KInIBr3 (Pm) was studied in r²SCAN+rVV10, where its formation energy per atom equals -1.24 eV/atom.
BaGa₂H₂ (barium gallium hydride) (P-3m1, trigonal) was studied in r2SCAN, where its volume equals 17.5 A^3/atom. In the lab, it shows a volume of 17.40 Å³/atom (diffraction).
CaSnO₃ (calcium tin oxide) (R3c, rhombohedral) was studied in r2SCAN, where its εs equals 14.5. Experimentally, CaSnO3 (Pnma) has a static permittivity of 14 (ceramic).
Ac₂MgO₄ (actinium magnesium oxide) (Cmce, orthorhombic) was studied in PBEsol, where its formation energy per atom equals -3.19 eV/atom.